Simulation summary

## alpha-bismuth, (0001)-plane biaxial strain: -1.5%
DFT (LDA) results
volume: 33.0 Å³/atom
experiment: unstrained Bi (R-3m): volume 35.39 Å³/atom (diffraction)

## 3C-silicon carbide (F-43m, cubic), (001)-plane biaxial strain: -1%
SCAN results
volume: 10.2 Å³/atom
experiment: unstrained SiC (F-43m): volume 10.35 Å³/atom (diffraction)

## K3InCl6 (Fm-3m), at 1.5 GPa
DFT (LDA) results
volume: 27.9 Å³/atom
experiment: K3InCl6 (P21/c) at ambient pressure: volume 27.65 Å³/atom (295 K, diffraction)

## wurtzite InP (P63mc), -1% biaxial strain in the (11-20) plane
DFT (PBEsol) results
volume: 25.0 Å³/atom
experiment: unstrained InP (F-43m): volume 25.41 Å³/atom (diffraction)

## HgZnSe2 (P3m1), -1% uniaxial strain along [0001]
Stillinger-Weber (force field) results
volume: 25.2 Å³/atom

## O3-sodium cobalt oxide (R-3m, rhombohedral)
PET-MAD-S 1.6+D3(BJ) (machine-learned potential) results
volume: 9.2 Å³/atom

## tetragonal SrSnO3 (I4/mcm), at 7.5 GPa
rigid-ion Morse (force field) results
volume: 12.8 Å³/atom
experiment: SrSnO3 (Pnma) at ambient pressure: volume 13.07 Å³/atom (diffraction)

## CdNiSe<sub>2</sub> (R3m, rhombohedral)
DFT (PBE) results
volume: 24.1 Å³/atom

## Pb<sub>2</sub>CdTe<sub>3</sub> (P-3m1, trigonal)
MACE-MPA-0 (machine-learned potential) results
volume: 33.0 Å³/atom

## HfTa3C4 (Pm-3m), +1% biaxial strain in the (111) plane
DFT (PBE) results
volume: 11.6 Å³/atom

## CdMnSe<sub>2</sub> (R-3m, rhombohedral), (0001)-plane biaxial strain: +2.4%
DFT (LDA) results
volume: 20.6 Å³/atom

## rhombohedral germanium selenide (R3m, rhombohedral)
PET-OMat-S (machine-learned potential) results
volume: 23.9 Å³/atom
experiment: GeSe (Pnma): volume 22.91 Å³/atom (diffraction)

## Cu<sub>3</sub>CSe (Amm2, orthorhombic), +0.8% uniaxial strain parallel to [010]
PET-MAD-S 1.6 (machine-learned potential) results
volume: 12.6 Å³/atom

## alpha-titanium
DFT (PBEsol) results
volume: 16.7 Å³/atom
experiment: volume 17.66 Å³/atom (diffraction)

## CuSbBr<sub>2</sub>I<sub>2</sub> (P2/m, monoclinic), at 1.5 GPa
LDA+U results
volume: 27.6 Å³/atom

## nickel monosilicide (Pmmn, orthorhombic), -4.5% uniaxial strain parallel to [001]
WC results
volume: 11.2 Å³/atom
experiment: unstrained NiSi (Pnma): volume 12.10 Å³/atom (diffraction)

## rock-salt GaN (Fm-3m)
DFT (r2SCAN) results
volume: 9.4 Å³/atom
experiment: GaN (P63mc): volume 11.52 Å³/atom (diffraction)

## SnSiO<sub>4</sub> (Cmmm, orthorhombic), +1.6% uniaxial strain parallel to [100]
rigid-ion Morse (force field) results
volume: 10.1 Å³/atom

## B1 lanthanum antimonide, at 2 GPa
TPSS results
volume: 33.6 Å³/atom
experiment: LaSb (Fm-3m) at ambient pressure: volume 34.35 Å³/atom (diffraction)

## Ga<sub>4</sub>AlP<sub>2</sub>As<sub>3</sub> (R3m, rhombohedral), (0001)-plane biaxial strain: -0.5%
DFT (LDA) results
volume: 21.0 Å³/atom

## MnTe (P63/mmc), +1.2% biaxial strain in the (0001) plane
SevenNet-0 (machine-learned potential) results
volume: 24.1 Å³/atom
experiment: unstrained MnTe (Fm-3m): volume 26.73 Å³/atom (diffraction)

## Al<sub>2</sub>PAs (R3m, rhombohedral), (0001)-plane biaxial strain: -3%
GFN1-xTB (tight binding) results
volume: 20.6 Å³/atom

## Pb2SnTiO6 (R3m), +1% biaxial strain in the (0001) plane
PET-OMAD-S (machine-learned potential) results
volume: 13.1 Å³/atom

## Hf<sub>2</sub>Ti<sub>3</sub>VN<sub>6</sub> (Cm, monoclinic)
SevenNet-0 (machine-learned potential) results
volume: 10.3 Å³/atom